compound; space group; functional; mean atomic volume [Å3/atom]; observed
Ag; #63; DFT (LDA); 16.8; Ag (Fm-3m): volume 17.06 Å³/atom (diffraction)